Calculations on Ga4TeSe3 (P3m1) with PET-OMat-S+D3(BJ) (machine-learned potential) yield a lowest Γ-point phonon frequency excluding acoustic modes (imaginary reported as negative) of 20.32 1/cm.
Calculations on trigonal AlB2PAs2 (#156) with MACE-MPA-0 (machine-learned potential) yield a lowest Γ-point phonon frequency excluding acoustic modes (imaginary reported as negative) of 94.07 1/cm.
Calculations on trigonal LiSbTe2 (#164) with MACE-MPA-0 (machine-learned potential) yield a lowest Γ-point phonon frequency excluding acoustic modes (imaginary reported as negative) of 66.86 1/cm.
Calculations on cuprite Cu2O (+1.5% strain along the [001] axis, no transverse cell relaxation) with PBE+D3(BJ) yield a lowest Γ-point phonon frequency excluding acoustic modes (imaginary reported as negative) of 65.10 1/cm.
With DFT-LDA, we obtain for orthorhombic AlPS4 (#23) ((001)-plane biaxial strain: +1.6%) a lowest Γ-point phonon frequency excluding acoustic modes (imaginary reported as negative) of 71.96 1/cm.
With r2SCAN meta-GGA, we obtain for cubic RuSi2 (#225) a lowest Γ-point phonon frequency excluding acoustic modes (imaginary reported as negative) of 257.4 1/cm.
Calculations on monoclinic MgZnTe2O8 (#3) with PET-OMat-S (machine-learned potential) yield a lowest Γ-point phonon frequency excluding acoustic modes (imaginary reported as negative) of 121.5 1/cm.
With PET-MAD-S 1.6 (machine-learned potential), we obtain for rhombohedral MgCdSe2 (#160) a lowest Γ-point phonon frequency excluding acoustic modes (imaginary reported as negative) of 46.95 1/cm.
With DFT (PBEsol), we obtain for a 2D form of SnO (in-plane εxx = εyy = +1.6%) a lowest Γ-point phonon frequency excluding acoustic modes (imaginary reported as negative) of 94.01 1/cm.
As measured, unstrained LiOH (P4/nmm) has a refractive index of 1.464 (at 589 nm). With PBE+D3(BJ), we obtain for tetragonal LiOH (#129) (-2.4% uniaxial strain parallel to [110]) a lowest Γ-point phonon frequency excluding acoustic modes (imaginary reported as negative) of 276.8 1/cm, a direction-averaged optical dielectric constant of 2.376 and a static refractive index n(0) averaged over directions of 1.542.
With SevenNet-0 (machine-learned potential), we obtain for tetragonal LaCaBi (#139) a lowest Γ-point phonon frequency excluding acoustic modes (imaginary reported as negative) of 43.63 1/cm.
With DFT (PBE), we obtain for TaCu2Al (P4mm) a lowest Γ-point phonon frequency excluding acoustic modes (imaginary reported as negative) of 117.4 1/cm.
Calculations on CuPt-ordered Ga2PAs (R3m) (+2% biaxial strain in the (0001) plane, other dimensions held) with GFN1-xTB (tight binding) yield a lowest Γ-point phonon frequency excluding acoustic modes (imaginary reported as negative) of 60.72 1/cm.
With PET-OMat-S (machine-learned potential), we obtain for VWN2 (Pmm2) a lowest Γ-point phonon frequency excluding acoustic modes (imaginary reported as negative) of 203.6 1/cm.
With MACE-MPA-0 (machine-learned potential), we obtain for orthorhombic AlInNSb (#25) (remark: doubtful: it relaxed to a cell whose proportions differ from the given one's by over 8%) a lowest Γ-point phonon frequency excluding acoustic modes (imaginary reported as negative) of 75.94 1/cm.
With MACE-MPA-0 (machine-learned potential), we obtain for InAlHf2O6 (P4/mmm) a lowest Γ-point phonon frequency excluding acoustic modes (imaginary reported as negative) of -247.3 1/cm.
With WC, we obtain for a 2D form of Ge2SSe a lowest Γ-point phonon frequency excluding acoustic modes (imaginary reported as negative) of 74.86 1/cm.
With SevenNet-l3i5 (machine-learned potential), we obtain for ScTaO4 (P-1) a lowest Γ-point phonon frequency excluding acoustic modes (imaginary reported as negative) of 104.8 1/cm.
With PET-OMat-S+D3(BJ) (machine-learned potential), we obtain for tetragonal ZrSiTe (#129) ((100)-plane biaxial strain: -0.5%) a lowest Γ-point phonon frequency excluding acoustic modes (imaginary reported as negative) of 104.3 1/cm.
Calculations on MnPtP (F-43m) with r2SCAN meta-GGA yield a lowest Γ-point phonon frequency excluding acoustic modes (imaginary reported as negative) of 199.7 1/cm.
With Stillinger-Weber (force field), we obtain for hexagonal ZnS a lowest Γ-point phonon frequency excluding acoustic modes (imaginary reported as negative) of 84.91 1/cm.
Calculations on K2CuAs (Cmcm) (-0.75% biaxial strain in the (001) plane) with DFT (PBE) yield a lowest Γ-point phonon frequency excluding acoustic modes (imaginary reported as negative) of 61.58 1/cm.
Calculations on 4H-Ge (P63/mmc) (-3% biaxial strain in the (0001) plane) with Tersoff (force field) yield a lowest Γ-point phonon frequency excluding acoustic modes (imaginary reported as negative) of 79.24 1/cm.
Calculations on hexagonal Li8SnO6 (#185) with MACE-MPA-0 (machine-learned potential) yield a lowest Γ-point phonon frequency excluding acoustic modes (imaginary reported as negative) of 93.50 1/cm.
Calculations on Ga4Te3S (P3m1) (-1% biaxial strain in the (0001) plane) with PET-OMat-S+D3(BJ) (machine-learned potential) yield a lowest Γ-point phonon frequency excluding acoustic modes (imaginary reported as negative) of 18.52 1/cm.
Calculations on hexagonal InScSe3 (#194) with SevenNet-0 (machine-learned potential) yield a lowest Γ-point phonon frequency excluding acoustic modes (imaginary reported as negative) of 31.15 1/cm.
With DFT (PBEsol), we obtain for trigonal HfSiC2 (#156) a lowest Γ-point phonon frequency excluding acoustic modes (imaginary reported as negative) of 22.62 1/cm.
With DFT (PBE), we obtain for a 2D form of ZrSe2 (uniaxial strain εxx = +2.4%, x ∥ shortest lattice vector) a lowest Γ-point phonon frequency excluding acoustic modes (imaginary reported as negative) of 91.03 1/cm.
With PET-MAD-S 1.6 (machine-learned potential), we obtain for monoclinic TiWCN (#8) a lowest Γ-point phonon frequency excluding acoustic modes (imaginary reported as negative) of 82.80 1/cm.
With PET-MAD-S 1.6 (machine-learned potential), we obtain for Ti3Nb2Al3 (P63/mcm) a lowest Γ-point phonon frequency excluding acoustic modes (imaginary reported as negative) of 52.92 1/cm.
With TPSS, we obtain for tetragonal RuAl2 (#139) (at a pressure of 20 GPa) a lowest Γ-point phonon frequency excluding acoustic modes (imaginary reported as negative) of 309.4 1/cm.
Calculations on gamma-TiCu (P4/nmm) (at 6 GPa) with PET-MAD-S 1.6 (machine-learned potential) yield a lowest Γ-point phonon frequency excluding acoustic modes (imaginary reported as negative) of 189.4 1/cm.